In experiments on SnSe (Pnma), the formation enthalpy is -21.7 kcal/mol (298 K, hot-zone calorimetry). When alpha-tin monoselenide (Pnma, no. 62) is calculated with optB88-vdW, the formation energy is -0.48 eV per atom. When TlAgSe2 (P-31m) is calculated with optB86b-vdW, the formation energy is 0.11 eV per atom. When Cu3PS4 (Pmn21) is calculated with r2SCANh, the formation energy is -0.41 eV per atom. We ran MS2 on C15 HoIr₂ and found that its formation energy is -0.78 eV per atom. We ran B3LYP on GdAgGe (gadolinium silver germanide) (P6̄2m, no. 189) and found that its formation energy is -0.64 eV per atom. When intermetallic PdPb₂ (I4/mcm, no. 140) is calculated with rVV10, the formation energy is -0.18 eV per atom. We ran optB86b-vdW on Ba₂BiInSe₅ (barium bismuth indium selenide) (Cmc2₁, no. 36) and found that its formation energy is -1.27 eV per atom. When CsTmCdTe3 (Cmcm) is calculated with vdW-DF3-opt2, the formation energy is -1.07 eV per atom. When SiSe2 (Ibam) is measured, the formation enthalpy is -180 kJ/mol (298 K, thermochemical tables). When orthorhombic SiSe2 (Ibam) is calculated with r2SCAN+rVV10, the formation energy is -0.49 eV per atom. Measurements on SnO (P4/nmm) find a formation enthalpy of -285.8 kJ/mol (romarchite). When α-stannous oxide (P4/nmm, no. 129) is calculated with rev-vdW-DF2, the formation energy is -1.41 eV per atom. When Fe₄O₅ (iron oxide) (Cmcm, no. 63) is calculated with DFT-PBEsol, the formation energy is -1.11 eV per atom. We ran DFT (r2SCAN) on δ′-LiAl3 (Pm-3m) and found that its formation energy is -0.09 eV per atom. We ran revPBE on Cs2PdSe8 (I41/acd) and found that its formation energy is -0.49 eV per atom. In experiments on UAs2 (P4/nmm), the formation enthalpy is -252 kJ/mol (298 K). When uranium diarsenide (UAs₂) (P4/nmm, no. 129) is calculated with MS2, the formation energy is -0.61 eV per atom. When K2PdSe10 (Pbam) is calculated with revTPSS, the formation energy is -0.41 eV per atom. When CdSb (Pbca) is measured, the formation enthalpy is -15.1 kJ/mol (298 K). We ran DFT (LDA) on cadmium antimonide (CdSb) (Pbca, no. 61) and found that its formation energy is -0.01 eV per atom. Experimentally, HfPd3 (P63/mmc) has a formation enthalpy of -354 kJ/mol. We ran DFT-PBE on D024 HfPd3 (P63/mmc) and found that its formation energy is -0.86 eV per atom. Experiment gives GdFeO3 (Pnma) a formation enthalpy of -1370 kJ/mol (compiled experimental thermochemistry). We ran PBE0 on GdFeO3 (Pnma) and found that its formation energy is -2.72 eV per atom. Measurements on La3Se4 (I-43d) find a formation enthalpy of -1340 kJ/mol (298 K). We ran r2SCAN+rVV10 on Th3P4-type La₃Se₄ and found that its formation energy is -2.33 eV per atom. We ran HSEsol on chromium gallium carbide (Cr₂GaC) (P6₃/mmc, no. 194) and found that its formation energy is -0.02 eV per atom. In the lab, Ni2B (I4/mcm) shows a formation enthalpy of -63.8 kJ/mol (tetragonal, 298 K). We ran rVV10 on dinickel boride (Ni₂B) (I4/mcm, no. 140) and found that its formation energy is -0.23 eV per atom. We ran DFT (LDA) on Ba₂In₂Se₅ (barium indium selenide) (Pbca, no. 61) and found that its formation energy is -1.27 eV per atom. In experiments on CoTiO3 (R-3), the formation enthalpy is -1207.5 kJ/mol (trigonal, 298 K). When ilmenite-type cobalt(II) titanate is calculated with revPBE+D3 (remark: D3 may have made this false), the formation energy is -2.02 eV per atom. When CdCO3 (R-3c) is measured, the formation enthalpy is -178.2 kcal/mol, or -1.546 eV/atom (298 K). We ran HSE06+D3 on calcite-type cadmium carbonate and found that its formation energy is -1.44 eV per atom. We ran MACE-MPA-0 (a learned potential that was trained on PBE), at its own relaxed structure and not DFT's on intermetallic Pd₂TiIn (Fm3̄m, no. 225) and found that its formation energy is -0.58 eV per atom. When cadmium tetraphosphide (CdP₄) (P2₁/c, no. 14) is calculated with rev-vdW-DF2, the formation energy is -0.08 eV per atom. When Fe3Si (Fm-3m) is measured, the formation enthalpy is -94.1 kJ/mol (298 K). When gupeiite (triiron silicide) is calculated with AM05, the formation energy is -0.38 eV per atom. We ran SCAN on praseodymium hexaboride (PrB₆) (Pm3̄m, no. 221) and found that its formation energy is -0.53 eV per atom. When Ba₅(BO₃)₃F (Pnma, no. 62) is calculated with BLYP, the formation energy is -3.03 eV per atom. When niobium tin carbide MAX phase is calculated with DFT (LDA), the formation energy is -0.53 eV per atom. We ran optB88-vdW on InSb₂S₄Cl (C2/m, no. 12) and found that its formation energy is -0.57 eV per atom. When KAg₂SbS₃ (P1̄, no. 2) is calculated with r2SCAN-L, the formation energy is -0.54 eV per atom.